{"compound": "VWGe4", "space_group": "C2/m", "method": "PET-OMAD-S (machine-learned potential)", "average volume per atom [Å³/atom]": 14.6}
{"compound": "CsAlSeS", "space_group": "Ama2", "system": "-0.5% uniaxial strain along [001]", "method": "TM", "average volume per atom [Å³/atom]": 34.7}
{"compound": "CaMgRh2N2", "space_group": "P4/mmm", "method": "LDA", "average volume per atom [Å³/atom]": 13.8}
{"compound": "ScPt2Ga4", "space_group": "R-3m", "method": "GGA-PBEsol", "average volume per atom [Å³/atom]": 16.4}
{"compound": "TiV4AlC2", "space_group": "P-6m2", "method": "TM", "average volume per atom [Å³/atom]": 12.1}
{"compound": "HgSiTe", "space_group": "Pmn2_1", "method": "HSE", "average volume per atom [Å³/atom]": 29.6}
{"compound": "BaSrZn2Sn2", "space_group": "P-3m1", "method": "PET-OMat-S (machine-learned potential)", "average volume per atom [Å³/atom]": 30.4}
{"compound": "Li2ZnGeSe4", "space_group": "I-42m", "method": "r2SCAN+SOC", "average volume per atom [Å³/atom]": 23.0, "expt.": "Li2ZnGeSe4 (Pc): volume = 23.15 Å³/atom (296 K, diffraction)"}
{"compound": "InAu2AsS4", "space_group": "P1", "system": "at 6 GPa", "method": "GGA-PBEsol", "average volume per atom [Å³/atom]": 19.2}
{"compound": "SiSbH", "space_group": "P3m1", "method": "r2SCAN+rVV10", "average volume per atom [Å³/atom]": 23.3}
{"compound": "PtAu3", "space_group": "C2/m", "method": "N12", "average volume per atom [Å³/atom]": 16.7}
{"compound": "CaMg2Au3", "space_group": "P4/mmm", "method": "r²SCAN", "average volume per atom [Å³/atom]": 19.5}